{"formula": "cubic GeSn₅N₈", "sg": "F-43m", "case": "neutral Vac_N center (next to 1 Ge and 3 Sn), 28-atom cell", "xc": "LAK", "calculated gap between the highest occupied and lowest unoccupied levels [eV]": 0.000}
{"formula": "rhombohedral InAlS₃", "sg": "R-3", "case": "Ga_Al center, 1 in 6", "xc": "HSE06@PBE", "calculated gap between the highest occupied and lowest unoccupied levels [eV]": 1.970}
{"formula": "baddeleyite-type TiO2", "sg": "P21/c", "case": "(001) surface, 7.5 Å film", "xc": "r2SCAN meta-GGA", "IP [eV]": 8.0, "lab value": "TiO2 (P42/mnm): ionisation energy = 7.36 eV (single crystal, (001) face, photoelectron spectroscopy)"}
{"formula": "monoclinic In₃P₂As", "sg": "Cm", "xc": "GGA-PBEsol", "unit-cell parameter a [Å]": 15.57, "b-axis lattice constant [Å]": 12.59, "lattice constant c [Å]": 10.02}
{"formula": "orthorhombic AgCu₂Sn(100)", "sg": "Ama2", "case": "8.9 Å film", "xc": "GGA-PBE", "E_surf [J m-2]": 0.7}
{"formula": "trigonal Cs₂Rb₂IrCuC₄", "sg": "P3m1", "xc": "GGA-PBE", "remark": "doubtful: it includes the strain energy of another functional's geometry", "mixing energy relative to Rb₄IrCuC₄ and Cs₄IrCuC₄ in the P-3m1 structure [meV atom⁻¹]": 4.453}
{"formula": "4H-ZnS", "sg": "P63mc", "case": "(11-20) surface, 5.7 Å film", "xc": "GGA-PBE", "electron affinity [eV]": 3.1, "lab value": "ZnS (cubic, F-43m): electron affinity = 3.9 eV (298 K)"}
{"formula": "cotunnite-type strontium hydride", "case": "Ca_Sr center, 1 in 8", "xc": "GGA-PBEsol", "unit-cell parameter a [Å]": 6.193, "b-axis lattice constant [Å]": 3.785, "lattice constant c [Å]": 7.133, "avg. dopant–NN distance (9 neighbors) [Å]": 2.479, "volumetric strain based on volume per atom [%]": -2.523}
{"formula": "alpha-quartz SiO2", "sg": "P3121", "case": "(0001) surface, 7.4 Å film", "xc": "GGA-PBE", "mean distance to the closest neighbouring atom [Å]": 1.601, "z_max − z_min of the slab's atomic positions [Å]": 6.689, "minimum nearest-neighbour distance [Å]": 1.532}
{"formula": "gadolinium antimonide", "case": "(001) film, about 9 Å thick, with La for the outermost Gd", "xc": "DFT-LDA", "magnetic moment per atom [Bohr magnetons per atom]": 1.2}
{"formula": "hexagonal TaNbC₂", "sg": "P-6m2", "case": "S_C center (next to 3 Nb and 2 Ta), 1 in 16", "xc": "GGA-PBE", "unit-cell parameter a [Å]": 3.741, "lattice constant c [Å]": 4.469, "avg. dopant–NN distance (5 neighbors) [Å]": 2.357, "volumetric strain based on volume per atom [%]": 2.590}
{"formula": "orthorhombic Zr₂TiSnN₄Cl₄", "sg": "Fmm2", "case": "sheet, 3 layers", "xc": "r2SCAN+D3(BJ)", "remark": "doubtful", "IP [eV]": 6.8}
{"formula": "rhombohedral SnSi₆Ge₇", "sg": "R3", "case": "C_Ge center (site 3 of 3), 1 in 21", "xc": "HSE06@PBE", "remark": "doubtful: the k-points may have missed a band edge, or a crossing of bands", "calculated largest eigenvalue gap in the neighborhood of the Fermi level [eV]": 1.052, "calculated gap between the highest occupied and lowest unoccupied levels [eV]": 1.052}
{"formula": "rhombohedral TiWC₂(11-20)", "sg": "R-3m", "case": "4.5 Å film", "xc": "PET-OMat-S (machine-learned potential)", "E_surf [J m-2]": 2.8}
{"formula": "monoclinic zinc tungstate(010)", "sg": "P2/c", "case": "17.5 Å film", "xc": "GGA-PBEsol", "calculated energy band gap [eV]": 2.8}
{"formula": "PdAu2In3", "sg": "Cmmm", "case": "Pt substituting for Pd, 1 in 6", "xc": "GGA-PBEsol", "DOS near EF (about ±0.4 eV) [states/eV per atom]": 0.370}
{"formula": "NaLiAg8Cl10", "sg": "P-1", "xc": "GGA-PBE", "avg. distance from Li to its 6 NNs [Å]": 2.684}
{"formula": "monoclinic Ni₂GeSi(010)", "sg": "P2₁/m", "case": "5.1 Å film", "xc": "GGA-PBE", "work function φ [eV]": 4.5}
{"formula": "SnGe3", "sg": "P3m1", "case": "(11-20) surface, 4.2 Å film, hydrogen-capped", "xc": "r2SCAN meta-GGA", "IP [eV]": 5.5}
{"formula": "tetragonal Ga₂AlN₃", "sg": "I-4m2", "case": "neutral Vac_Ga center, 30-atom cell", "xc": "GGA-PBEsol", "total spin magnetic moment of the cell [μB]": 3.001, "largest local spin magnetic moment μ_spin [μB]": 0.433}
{"formula": "B3 aluminum phosphide", "case": "neutral Alᵢ center, 32-atom cell", "xc": "SCAN", "remark": "doubtful: the moment doesn't fit the electron count, so bands are partly filled on this k-mesh", "calculated largest eigenvalue gap in the neighborhood of the Fermi level [eV]": 1.672, "calculated gap between the highest occupied and lowest unoccupied levels [eV]": 0.000, "lab value": "undoped AlP (cubic, F-43m): band gap = 2.42 eV"}
{"formula": "chalcopyrite copper aluminum diselenide(110)", "case": "5.9 Å film", "xc": "GGA-PBEsol", "electron affinity [eV]": 4.9}
{"formula": "rhombohedral Bi", "sg": "R-3m", "case": "(11-20) surface, 6.9 Å film", "xc": "GGA-PBEsol", "electron affinity [eV]": 4.1}
{"formula": "rhombohedral BeSnAs₂", "sg": "R3m", "case": "In_Sn center, 1 in 7", "xc": "GGA-PBE", "unit-cell parameter a [Å]": 3.993, "lattice constant c [Å]": 19.90, "avg. dopant–NN distance (4 neighbors) [Å]": 2.637, "volumetric strain based on volume per atom [%]": -0.196}
{"formula": "LiNiP", "case": "(100) film, about 8 Å thick (on the ordered crystal's own axes), with Cd for the outermost Li", "xc": "GGA-PBEsol", "work function φ [eV]": 4.6}
{"formula": "CuPt-ordered Ga₂PAs", "sg": "R3m", "case": "neutral Vac_P center, 28-atom cell", "xc": "GGA-PBEsol", "remark": "doubtful: the moment doesn't fit the electron count, so bands are partly filled on this k-mesh", "total spin magnetic moment of the cell [μB]": 0.676, "largest local spin magnetic moment μ_spin [μB]": 0.049}
{"formula": "orthorhombic Re₂RuPtSi₂", "sg": "Pmn2₁", "case": "neutral Vac_Pt center, 24-atom cell, from the pure elements", "xc": "PET-MAD-S 1.6 (machine-learned potential)", "ΔEf [eV]": 2.0}
{"formula": "trigonal HfNbAlC", "sg": "P-3m1", "case": "neutral Vac_Hf center, 32-atom cell", "xc": "r2SCAN meta-GGA", "DOS near EF (about ±0.4 eV) [states/eV per atom]": 0.454}
{"formula": "monoclinic HfSnSe₄", "sg": "C2/m", "xc": "PBE+D3(BJ)", "calculated energy band gap [eV]": 0.0}
{"formula": "trigonal TiMoN₂(10-10)", "sg": "P-3m1", "case": "4.9 Å film", "xc": "PET-OMat-S (machine-learned potential)", "E_surf [J m-2]": 1.5}
{"formula": "orthorhombic chromium tantalate", "sg": "Cmmm", "xc": "GGA-PBEsol", "DOS near EF (about ±0.2 eV) [states/eV per atom]": 0.126, "spin polarization near the Fermi level [%]": 97.82, "largest local spin magnetic moment μ_spin [μB]": 2.331}
{"formula": "tetragonal SnGeO₄(110)", "sg": "I4₁md", "case": "6.9 Å film", "xc": "DFT-LDA", "remark": "doubtful: it includes the strain energy of another functional's geometry", "E_surf [J m-2]": 1.4}